First-principles data

| crystal | space group | case | theory | remark | average volume per atom [Å³/atom] | experiment |
|---|---|---|---|---|---|---|
| TaScBa2O6 | Pmm2, No. 25 | uniaxially strained by -1.5% along [100] | PBE | - | 14 | - |
| ScVSn2 | Pmn21 | spins alternating (001) planes | PBEsol | - | 21 | - |
| ZnCdS2 | Cm, No. 8 | - | vdW-DF-cx | - | 22 | - |
| VNb3C2N2 | Cm, No. 8 | uniaxially strained by +1% along [001] | PBEsol | - | 10 | - |
| SnPbAs2 | R3m, No. 160 | - | PBE+D3(BJ) | - | 34 | - |
| Ta2Y2PbO9 | I4/mmm, No. 139 | external pressure of 4 GPa | PBEsol | - | 13 | - |
| In3AuNi2 | Cccm, No. 66 | external pressure of 7.5 GPa | PBEsol | - | 18 | - |
| In2GaP3 | I-4m2 | - | PBE | - | 24 | - |
| SnTiCa2O6 | P4/mmm, No. 123 | - | PBE | - | 13 | - |
| BaK2Si4 | Ima2, No. 46 | - | CHGNet 0.3.0 (machine-learned potential) | doubtful: it relaxed to a cell whose proportions differ from the given one's by over 8% | 30 | - |
| WP | P-6m2, No. 187 | - | MACE-MPA-0 (machine-learned potential) | - | 14 | WP (Pnma): volume 14.39 Å³/atom (diffraction) |
| NiPdPtFe3 | Amm2, No. 38 | uniaxially strained by -0.8% along [100] | SevenNet-0 (machine-learned potential) | - | 13 | - |
| AlInAs2 | P3m1, No. 156 | - | PET-OMat-S (machine-learned potential) | - | 26 | - |
| epsilon-Bi2O3 | Pccn, No. 56 | - | r2SCAN | - | 18 | volume 17.62 Å³/atom (293 K, diffraction) |
| CoSc3C4 | Immm, No. 71 | - | PET-MAD-S 1.6 (machine-learned potential) | - | 11 | volume 11.11 Å³/atom (293 K, diffraction) |
| layered MnLi2O3 | - | uniaxially strained by +1.6% along [010] | CHGNet 0.3.0 (machine-learned potential) | - | 9 | unstrained MnLi2O3 (C2/m): volume 8.24 Å³/atom (diffraction) |
| GaInN2 | P3m1, No. 156 | - | PBEsol+D3(BJ) | - | 13 | - |
| PbC2SiO8 | P3m1, No. 156 | - | PBEsol | - | 17 | - |
| Y6TaNbO14 | C2/m | +0.75% biaxial strain in the (010) plane | PBE | - | 14 | - |
| Na2Mn3VO8 | R-3m | at 4 GPa | PET-OMat-S (machine-learned potential) | - | 11 | - |
| Si5C3 | Cm, No. 8 | -0.8% isotropic strain within the (001) plane | GFN1-xTB (tight binding) | - | 14 | - |
| AlTh | Cmcm, No. 63 | uniaxially strained by +3.6% along [100] | r2SCAN | - | 27 | - |
| tetragonal TiBaO3 | - | -1.2% isotropic strain within the (001) plane | PET-MAD-S 1.6 (machine-learned potential) | - | 13 | unstrained TiBaO3 (P4mm): volume 12.86 Å³/atom (diffraction) |
| Bi2Zn3 | Pn-3m, No. 224 | - | PBEsol | - | 27 | - |
| CaBaSb4 | Pm, No. 6 | -0.8% isotropic strain within the (001) plane | PBEsol | - | 30 | - |
| InScN2 | P-6m2, No. 187 | - | PBEsol | - | 14 | - |
| AlGa2In3Sb6 | C222, No. 21 | - | r2SCAN | - | 32 | - |
| Rb2Te | P63/mmc, No. 194 | external pressure of 4.5 GPa | revPBE+D3(BJ) | - | 34 | - |
| chalcopyrite InAgSe2 | - | - | PET-OMat-S (machine-learned potential) | - | 29 | volume 27.00 Å³/atom (diffraction) |
| wurtzite BeS | - | external pressure of 5 GPa | PET-OMat-S (machine-learned potential) | - | 14 | - |
| AlLu4LiSe8 | F-43m, No. 216 | - | PBEsol | - | 25 | - |
| Sn3GeSi2N8 | Pm, No. 6 | +1.5% isotropic strain within the (100) plane | PBE | - | 14 | - |